Simulation summary

crystal; space group; functional; least direct gap by QSGW [eV]; measured
Mg2TeSe; R3m; QSGW; 4.01; -
ordered Mg₀.₂₅Zn₀.₇₅Te; I4̄2m, no. 121; QSGW; 3.18; Mg0.25Zn0.75Te (alloy, F-43m): band gap 2.4 eV (UV-vis-NIR transmittance)
cubic ZrBaO₃; -; QSGW; 6.76; smallest direct gap 5.3 eV (cubic perovskite, Gamma-Gamma)
tetradymite-type Sb₂Te₂Se; -; QSGW; 0.44; band gap 0.34 eV (296 K, optical transmission)
B3 BeTe; -; QSGW; 5.43; smallest direct gap 4.1 eV (zinc blende, 300 K, optical reflection)
1T-PtS₂; -; QSGW; 1.58; -
corundum-type Nb₂Mg₄O₉; -; QSGW; 7.25; -
SrSb; P6̄2m, no. 189; QSGW; 1.77; -
orthorhombic RuTe₂; -; QSGW; 1.77; -
SnZrF₆; P2/c, no. 13; QSGW; 7.80; -
Ga₂Te₃; Cc, no. 9; QSGW; 2.05; -